ZnCuIrSr (R3m), uniaxial [1-100] strain of -1% by DFT-r2SCAN → average DOS within approximately ±0.2 eV of the Fermi level 0.424 states/eV per atom, average Fermi velocity 5.065 10⁵ m/s, strain energy per atom 0.890 meV/atom, axial stress under uniaxial loading (tensile positive) -1.366 GPa
Al<sub>4</sub>Ni<sub>3</sub>Nb (Pm) by DFT-HSE06 → average DOS within approximately ±0.2 eV of the Fermi level 0.417 states/eV per atom
AlW<sub>6</sub>Si (Pm-3) by rMS-RPBEl → average DOS within approximately ±0.2 eV of the Fermi level 0.437 states/eV per atom
Mo<sub>3</sub>V (Fm-3m), cell parameters taken from VCr<sub>3</sub> by vdW-DF2 → average DOS within approximately ±0.2 eV of the Fermi level 0.518 states/eV per atom, average Fermi velocity 7.224 10⁵ m/s
GeSi<sub>3</sub> (R-3) by DFT-r2SCAN → average DOS within approximately ±0.2 eV of the Fermi level 0.069 states/eV per atom
AlCoTi (I4mm), uniaxial [001] strain of -1.5% by AM05 → average DOS within approximately ±0.2 eV of the Fermi level 0.959 states/eV per atom, average Fermi velocity 2.237 10⁵ m/s, isotropically averaged Drude plasma energy 3.455 eV, ω<sub>p</sub> (basal plane) 3.378 eV, unscreened plasma frequency along c 3.604 eV, ρ<sub>0λ</sub> averaged over transport directions 11.71 10⁻¹⁶ Ω m²
NiGa2S4 (I-4) by DFT-r2SCAN (remark: doubtful: the run may have ended in a false, metastable or unconverged electronic or spin state) → average DOS within approximately ±0.2 eV of the Fermi level 0.431 states/eV per atom, spin polarization around the Fermi energy -100 %
Ga<sub>2</sub>AuLa (R-3m), biaxially strained by -3% in the (0001) plane by DFT-PBEsol → average DOS within approximately ±0.2 eV of the Fermi level 0.519 states/eV per atom, average Fermi velocity 5.350 10⁵ m/s, strain energy per atom 21.51 meV/atom, average in-plane stress (tensile positive) -5.580 GPa
PdTa (P4/mmm) by DFT-PBEsol → average DOS within approximately ±0.2 eV of the Fermi level 0.741 states/eV per atom, average Fermi velocity 5.191 10⁵ m/s, G<sub>VRH</sub> 86.12 GPa, Young's modulus (Voigt–Reuss–Hill average) 229.8 GPa, elastic modulus C<sub>11</sub> 416.9 GPa, elastic modulus C<sub>12</sub> 107.9 GPa
NiPd<sub>2</sub>V (P4/mmm), cell parameters taken from VPd<sub>2</sub>Au by r2SCAN+rVV10 → average DOS within approximately ±0.2 eV of the Fermi level 1.046 states/eV per atom, average Fermi velocity 2.784 10⁵ m/s, spin polarization around the Fermi energy -24.57 %, largest local spin magnetic moment μ<sub>spin</sub> 1.761 μ_B
ZnRu<sub>2</sub>V (P4/mmm) by DFT-r2SCAN → average DOS within approximately ±0.2 eV of the Fermi level 0.643 states/eV per atom, average Fermi velocity 3.699 10⁵ m/s, isotropically averaged Drude plasma energy 4.833 eV, ω<sub>p</sub> (basal plane) 5.449 eV, unscreened plasma frequency along c 3.271 eV, ρ<sub>0λ</sub> averaged over transport directions 9.803 10⁻¹⁶ Ω m²
Mo<sub>6</sub>Ta<sub>2</sub>W (P-31m) by DFT-r2SCAN → average DOS within approximately ±0.2 eV of the Fermi level 0.450 states/eV per atom
ZrSi<sub>2</sub> (Cmcm), 9 GPa by DFT-HSE06 → average DOS within approximately ±0.2 eV of the Fermi level 0.180 states/eV per atom
rhombohedral FeLaO<sub>3</sub>, biaxially strained by +1.2% in the (0001) plane by BEEF-vdW → average DOS within approximately ±0.2 eV of the Fermi level 0.547 states/eV per atom, spin polarization around the Fermi energy -47.30 %, largest local spin magnetic moment μ<sub>spin</sub> 3.272 μ_B, strain energy per atom 1.460 meV/atom, average in-plane stress (tensile positive) 2.429 GPa [experiment: unstrained FeLaO3 (orthorhombic perovskite, Pnma): ordered moment = 4.6 μB (for Fe)]
Cu4AgIn (C2/m), on the lattice of Au4AgIn by DFT-r2SCAN → average DOS within approximately ±0.2 eV of the Fermi level 0.336 states/eV per atom
La2CuAu (Amm2) by DFT-PBEsol → average DOS within approximately ±0.2 eV of the Fermi level 0.881 states/eV per atom, average Fermi velocity 3.036 10⁵ m/s, isotropically averaged Drude plasma energy 3.252 eV, ρ<sub>0λ</sub> averaged over transport directions 17.92 10⁻¹⁶ Ω m²